Computed values

Experimentally, MgZnO2 (alloy, P63mc) has a band gap of 4.5 eV (film).
Q: What does PBE0@PBE give for MgZnO2 (space group Cm)?
A: The theoretical band gap is 4.3 eV.

Task: estimate the LDA (VWN) result for a two-dimensional crystal of GeSe.
Answer: theoretical band gap 0.9 eV